{"compound": "minium (trilead tetraoxide)", "method": "r²SCAN", "volume [Å³/atom]": 18.8, "expt.": "volume 18.20 Å³/atom (293 K, diffraction)"}
{"compound": "Ca5Si2N6", "space_group": "C2/m", "method": "r²SCAN", "volume [Å³/atom]": 14.1, "expt.": "volume 14.34 Å³/atom (293 K, diffraction)"}
{"compound": "8H-cadmium diiodide", "space_group": "P3m1, #156", "method": "r2SCAN+rVV10", "volume [Å³/atom]": 35.9, "expt.": "CdI2 (R-3m): volume 35.47 Å³/atom (diffraction)"}
{"compound": "rock-salt mercury(II) selenide", "method": "r²SCAN", "volume [Å³/atom]": 23.6, "expt.": "HgSe (F-43m): volume 28.15 Å³/atom (diffraction)"}
{"compound": "Ag2TeBr6", "space_group": "R-3, #148", "method": "r2SCAN+rVV10", "volume [Å³/atom]": 29.0}
{"compound": "V2Ta2C3", "space_group": "C2/m, #12", "method": "r²SCAN", "volume [Å³/atom]": 11.3}
{"compound": "Ba0.9Ca0.1MoO4", "space_group": "I4_1/a, #88", "system": "configurationally random alloy", "method": "r²SCAN", "volume [Å³/atom]": 16.4}
{"compound": "ordered MoSe0.5S1.5", "space_group": "P3m1, #156", "method": "r2SCAN+rVV10", "volume [Å³/atom]": 18.7}
{"compound": "WO8P2", "space_group": "C2/m, #12", "method": "r2SCAN+rVV10", "volume [Å³/atom]": 12.1}
{"compound": "Ge0.867Hg0.133Te", "space_group": "R3m, #160", "system": "configurationally random alloy", "method": "r2SCAN+rVV10", "volume [Å³/atom]": 27.3}
{"compound": "Nb3MnO6", "space_group": "C2/m, #12", "method": "r2SCAN+U", "volume [Å³/atom]": 11.8, "expt.": "Nb3MnO6 (Immm): volume 11.77 Å³/atom (298 K, diffraction)"}
{"compound": "GaInGeF6", "space_group": "P3m1, #156", "method": "r2SCAN+rVV10", "volume [Å³/atom]": 16.3}
{"compound": "Hf0.486Zr0.514S2", "space_group": "P-3m1", "system": "random alloy", "method": "r2SCAN+rVV10", "volume [Å³/atom]": 22.6}
{"compound": "Sr2CoO2Br2", "space_group": "I4/mmm", "method": "r2SCAN+U+rVV10", "volume [Å³/atom]": 19.4}
{"compound": "schmitterite (uranyl tellurite)", "method": "r2SCAN+rVV10", "volume [Å³/atom]": 14.8, "expt.": "volume 15.30 Å³/atom (diffraction)"}
{"compound": "LaCu0.5Pd1.5Si2", "space_group": "I4/mmm, #139", "system": "configurationally random alloy", "method": "r²SCAN", "volume [Å³/atom]": 18.0}